Computed values

MoMgPb₂O₆ (space group I4/m)
functional: revPBE+U
volume: 13 A^3/atom

Y4Al4Ge3Si (space group Amm2), +1% biaxial strain in the (001) plane
functional: PET-MAD-S 1.6 (machine-learned potential)
volume: 20 A^3/atom

BiI (space group P6₃/mmc)
functional: PBE+D3(BJ)
volume: 46 A^3/atom
measured: BiI (C2/m): volume 39.78 Å³/atom (diffraction)

zinc-blende Si₀.₅Ge₀.₅
functional: revTPSS
volume: 22 A^3/atom

V3Pb (space group P63/mmc), -0.5% biaxial strain in the (0001) plane
functional: PBEsol
volume: 16 A^3/atom
measured: unstrained V3Pb (Pm-3n): volume 15.04 Å³/atom (diffraction)

ZnCu₂Ni (space group P4/mmm), +1% biaxial strain in the (001) plane
functional: PET-MAD-S 1.6 (machine-learned potential)
volume: 12 A^3/atom
measured: unstrained ZnCu2Ni (P4/mmm): volume 12.01 Å³/atom (diffraction)

Hg₂Zn₂S₃Se (space group Pmm2)
functional: Stillinger-Weber (force field)
volume: 23 A^3/atom

Ta₂O₅ (space group Pmmn)
functional: MACE-MPA-0+D3(BJ) (machine-learned potential)
volume: 14 A^3/atom
measured: Ta2O5 (Pmmm): volume 12.73 Å³/atom (diffraction)

Nb3CN2 (space group Immm)
functional: PET-OMat-S (machine-learned potential)
volume: 11 A^3/atom

AgLaOSe (space group I4₁md), at 2 GPa
functional: PBEsol
volume: 19 A^3/atom

V₂NbTaO₁₀ (space group Pm), +1% uniaxial strain along [010]
functional: PBE
volume: 13 A^3/atom

ZrTi2NbO8 (space group P-1)
functional: SevenNet-0 (machine-learned potential)
volume: 12 A^3/atom

ordered In₀.₅Sc₀.₅N (space group P4̄m2)
functional: SevenNet-l3i5+D3(BJ) (machine-learned potential)
volume: 15 A^3/atom

Nb₂Li₁₆N₈O (space group R3̄)
functional: SevenNet-0 (machine-learned potential)
volume: 10 A^3/atom

FeNi4 (space group C2/m), +0.8% uniaxial strain along [100]
functional: CHGNet 0.3.0 (machine-learned potential)
volume: 11 A^3/atom

B2 RuZr (space group Pm-3m)
functional: LAK
volume: 18 A^3/atom
measured: volume 17.16 Å³/atom (diffraction)

Ga₄ZnCdO₈ (space group F4̄3m)
functional: LDA
volume: 11 A^3/atom

LiCo3C (space group Pm-3m)
functional: PBE
volume: 10 A^3/atom

CdAg₂Au (space group P3m1)
functional: PBE
volume: 19 A^3/atom

ordered Zr₀.₂₅Ti₀.₇₅N (space group R3̄m), -1.5% biaxial strain in the (0001) plane
functional: PBE
volume: 10 A^3/atom

Hf2ZrSSe5 (space group P3m1), +1.6% biaxial strain in the (0001) plane
functional: PBE+D3(BJ)
volume: 25 A^3/atom

NbRe (space group Cmmm)
functional: PBE
volume: 16 A^3/atom

CoEu₃Si₂Ge (space group C2/m)
functional: PBE+U
volume: 24 A^3/atom

Si₂CGe (space group Cm), -2% biaxial strain in the (001) plane
functional: PBEsol
volume: 15 A^3/atom

NiCoFe₂ (space group Pmma), +3% biaxial strain in the (010) plane
functional: MEAM (force field)
volume: 12 A^3/atom

TiSiC₂ (space group P3m1), -0.5% uniaxial strain along [0001]
functional: PET-MAD-S 1.6 (machine-learned potential)
volume: 12 A^3/atom

Al₂Ga₂P₃As (space group Amm2), +1.2% uniaxial strain along [010]
functional: PBEsol+D3
volume: 21 A^3/atom

LaB₆ (space group Pm3̄m)
functional: PBE
volume: 10 A^3/atom
measured: volume 10.26 Å³/atom (diffraction)

coesite (SiO2) (space group C2/c)
functional: PBE+D3(BJ)
volume: 11 A^3/atom
measured: volume 11.39 Å³/atom (diffraction)

ZnBa₂TeO₆ (space group Fm3̄m)
functional: PBEsol
volume: 13 A^3/atom

Sc₂CH₂ (space group I4̄m2)
functional: r2SCAN
volume: 17 A^3/atom

ordered W₀.₂₅Mo₀.₇₅S₂ (space group Pmm2), +2% biaxial strain in the (010) plane
functional: GFN1-xTB (tight binding)
remark: doubtful: it relaxed to a cell whose proportions differ from the given one's by over 8%
volume: 18 A^3/atom